First-principles data

Formula	Space group	Functional	Remark	top zone-centre optical mode [cm⁻¹]	experimental value
KNb3O8	Cmcm	AM05	without LO-TO splitting	975	-
spinel zinc gallate	No. 227	SCAN	without LO-TO splitting	709	highest zone-centre phonon 714 cm⁻¹ (Raman)
T′-neodymium cuprate	-	LAK	without LO-TO splitting	502	highest zone-centre phonon 511 cm⁻¹ (tetragonal T' structure, single crystal, infrared reflectivity)
cubic perovskite rubidium cobalt fluoride	-	BLYP	without LO-TO splitting	311	highest zone-centre phonon 372.6 cm⁻¹ (infrared reflectivity fit)
rock-salt CaSe	Fm-3m	HSE06+D3	without LO-TO splitting	199	highest zone-centre phonon 168 cm⁻¹ (single crystal, infrared reflection)
magnesium aluminate spinel	No. 227	PBE0	without LO-TO splitting	774	highest zone-centre phonon 768 cm⁻¹ (cubic spinel, single crystal, confocal Raman)
rutile magnesium fluoride	-	HSEsol	without LO-TO splitting	520	highest zone-centre phonon 515 cm⁻¹ (polarized Raman scattering at room temperature)
gallium arsenide	-	r²SCANh	without LO-TO splitting	269	highest zone-centre phonon 267.5 cm⁻¹ (zone-centre TO phonon)
AlSb	F-43m	vdW-DF2	without LO-TO splitting	286	highest zone-centre phonon 319 cm⁻¹ (infrared reststrahlen reflectivity)
nickel tungstate	No. 13	r²SCAN+U	without LO-TO splitting	893	highest zone-centre phonon 891 cm⁻¹ (wolframite, monoclinic, powder, Raman)
EuPd2Si2	I4/mmm	LDA	without LO-TO splitting	385	highest zone-centre phonon 339 cm⁻¹ (tetragonal ThCr2Si2-type, single crystal, 300 K, Raman scattering)
β-triniobium octabromide	-	optB88-vdW	without LO-TO splitting	297	highest zone-centre phonon 310 cm⁻¹ (300 K, polarized Raman scattering)
geikielite (magnesium titanate)	-	r²SCAN	without LO-TO splitting	717	highest zone-centre phonon 714 cm⁻¹ (powder, 293 K, Raman spectroscopy)
rock-salt sodium fluoride	No. 225	rVV10	without LO-TO splitting	255	highest zone-centre phonon 250.5 cm⁻¹
cubic strontium fluoride	-	r²SCAN+D4	without LO-TO splitting	291	highest zone-centre phonon 383 cm⁻¹ (fluorite, 300 K)
fluorite ceria	-	HSE	without LO-TO splitting	451	highest zone-centre phonon 464 cm⁻¹ (cubic fluorite, ceramic, 300 K, Raman scattering)
α-lithium iridate	-	rev-vdW-DF2	without LO-TO splitting	593	highest zone-centre phonon 640 cm⁻¹ (powder, micro-Raman)
wurtzite cadmium selenide	No. 186	AM05	without LO-TO splitting	180	-
frankdicksonite (barium fluoride)	-	AM05	without LO-TO splitting	233	highest zone-centre phonon 240.9 cm⁻¹ (fluorite, single crystal, 300 K, Raman spectroscopy)
potassium lead chloride	No. 14	rev-vdW-DF2	it relaxed far from the starting structure; without LO-TO splitting	214	-
rock-salt lead selenide	No. 225	MS2	without LO-TO splitting	48	zone-centre TO phonon 44 cm⁻¹ (NaCl type, 77 K)
inverse spinel nickel ferrite	No. 74	r²SCAN	without LO-TO splitting	674	NiFe2O4 (spinel, Fd-3m): highest zone-centre phonon 700 cm⁻¹ (powder, Raman)
pyrophanite (manganese titanate)	No. 148	rev-vdW-DF2	without LO-TO splitting	628	highest zone-centre phonon 684 cm⁻¹ (ilmenite, ceramic, 300 K, Raman spectroscopy)
tetragonal sodium thiophosphate	-	vdW-DF-cx	without LO-TO splitting	541	highest zone-centre phonon 570 cm⁻¹ (powder, 100 K, Raman)
TiS3	P21/m	GGA-PBE	without LO-TO splitting	546	highest zone-centre phonon 559 cm⁻¹ (Ag diatomic S-S stretch, Raman)
9R-BaRuO3	R-3m	GGA-PBEsol	without LO-TO splitting	672	highest zone-centre phonon 625 cm⁻¹ (9-layer polytype, single crystal, 300 K, Raman scattering)
rock-salt nickel oxide	-	vdW-DF2	without LO-TO splitting	305	highest zone-centre phonon 399 cm⁻¹ (at room temperature, by infrared reflectivity, on a single crystal)
cubic lead fluoride	-	OFR2	without LO-TO splitting	251	highest zone-centre phonon 257 cm⁻¹ (300 K, Raman scattering)
rock-salt lithium chloride	-	LDA	without LO-TO splitting	228	LiCl (Fm-3m): highest zone-centre phonon 201 cm⁻¹ (film, far-infrared transmission)
magnetite (Fe3O4)	Fd-3m	rev-vdW-DF2	without LO-TO splitting	613	highest zone-centre phonon 668 cm⁻¹ (inverse spinel, A1g Raman mode, Raman spectroscopy)
LiYF4	I41/a	optB86b-vdW	without LO-TO splitting	472	highest zone-centre phonon 447 cm⁻¹ (Raman)
Sn4As3	R-3m	revPBE+D3	without LO-TO splitting	170	Sn4As3 (R3m): highest zone-centre phonon 178 cm⁻¹ (single crystal, polarized Raman)